Calculated properties

With a Pourbaix diagram (r²SCAN+U, with tabulated energies of ions and oxides), we obtain for MnMo2O4 (space group Fd-3m) (pH: 7) a driving force to decompose in water at pH 7 and 1.23 V of 0.99 eV per atom, a share of its atoms other than O and H that dissolve or leave as gas at pH 7 and 1.23 V of 67 % and a volume of the solids with oxygen that it turns into at pH 7 and 1.23 V, over its own of 0.3.
With a Pourbaix diagram (r²SCAN, with tabulated energies of ions and oxides), we obtain for Ca2 O12 Ti5 (space group P-1) (pH: 7) a driving force to decompose in water at pH 7 and 1.23 V of 0.13 eV per atom, a share of its atoms other than O and H that dissolve or leave as gas at pH 7 and 1.23 V of 29 % and a volume of the solids with oxygen that it turns into at pH 7 and 1.23 V, over its own of 0.8.
Calculations on Ba2 Ni1 O6 Po1 (space group Fm-3m) (pH: 7) with a Pourbaix diagram (r²SCAN+U, with tabulated energies of ions and oxides) yield a driving force to decompose in water at pH 7 and 1.23 V of 0.23 eV per atom, a share of its atoms other than O and H that dissolve or leave as gas at pH 7 and 1.23 V of 75 % and a volume of the solids with oxygen that it turns into at pH 7 and 1.23 V, over its own of 0.3.
Calculations on Cs2 O11 Ta4 (space group P3m1) (pH: 7) with a Pourbaix diagram (r²SCAN, with tabulated energies of ions and oxides) yield a driving force to decompose in water at pH 7 and 1.23 V of 0.13 eV per atom, a share of its atoms other than O and H that dissolve or leave as gas at pH 7 and 1.23 V of 33 % and a volume of the solids with oxygen that it turns into at pH 7 and 1.23 V, over its own of 0.7.